[OFR2] VSnS2Se2 (space group P-3m1, trigonal), +2% biaxial strain in the (0001) plane, other dimensions held: theoretical electronic band gap = 0.00 eV
[r2SCANh] SrVF6 (space group R-3m), +2% biaxial strain in the (11-20) plane: theoretical electronic band gap = 2.29 eV
[HISS] Ti2AgIn (space group P4/mmm, tetragonal): theoretical electronic band gap = 0.00 eV
[HSEsol] MgTiZnGa (space group Pmmm, orthorhombic): theoretical electronic band gap = 0.00 eV
[HISS+SOC] 4H-SnS2 (space group P63mc), +0.75% shear strain between [1-100] and [11-20]: theoretical electronic band gap = 2.59 eV [experiment: unstrained SnS2 (4-layer polytype, P63mc): band gap = 2.22 eV (optical absorption)]
[r²SCAN] CsRbGeBr3Cl (space group I4mm, tetragonal): theoretical electronic band gap = 1.36 eV
[HSE06] Si5C4Ge (space group I-4): theoretical electronic band gap = 1.59 eV
[DD-RSH-CAM] AgAuGa2Se4 (space group P2/m): theoretical electronic band gap = 3.91 eV
[SCAN0] InGaAlAs3 (space group P3m1), +1.5% uniaxial strain along [0001]: theoretical electronic band gap = 1.72 eV
[HSE06] Co4GaAl2Sn (space group Pmmm, orthorhombic): theoretical electronic band gap = 0.00 eV
[DD-RSH-CAM] BaSr2CaSe4 (space group P2/m), -2% uniaxial strain along [100]: theoretical electronic band gap = 3.52 eV
[OFR2] AgCr4NiTe8 (space group F-43m, cubic): theoretical electronic band gap = 0.00 eV
[HSEsol] W3SnSe4Te4 (space group Pmm2), on the lattice of W3VSe4Te4: theoretical electronic band gap = 0.00 eV
[HISS] PbZn4Se3Te2 (space group R3m, rhombohedral), on the lattice of CdZn4Se3Te2: theoretical electronic band gap = 1.44 eV
[r2SCAN+SOC] L12 TaRh3 (space group Pm-3m), -2.4% uniaxial strain along [110]: theoretical electronic band gap = 0.00 eV
[PBEsol] Ba3Sr3S2Se4 (space group C2, monoclinic): theoretical electronic band gap = 1.91 eV
[r2SCAN+rVV10] TiMoS3Te (space group P3m1): theoretical electronic band gap = 0.00 eV
[BEEF-vdW] Co2NiAl (space group P4/mmm, tetragonal), at 6 GPa: theoretical electronic band gap = 0.00 eV
[HSE03] spinel CdIn2O4, +2% biaxial strain in the (110) plane, other dimensions held: theoretical electronic band gap = 2.07 eV
[PBEsol+DMFT] NiAs-type TiAs (space group P63/mmc, hexagonal), at 8 GPa: theoretical electronic band gap = 0.00 eV
[LDA (VWN)] Pt4Ag (space group I4/m), on the lattice of Pt4Cu: theoretical electronic band gap = 0.00 eV
[HSE06] MgSnP2 (space group I-42d, tetragonal): theoretical electronic band gap = 2.13 eV
[LDA] Li3ErBi2 (space group P-3m1, trigonal): theoretical electronic band gap = 0.00 eV
[HSE06] Ca4SbTe2Cl (space group I4/mmm, tetragonal): theoretical electronic band gap = 1.95 eV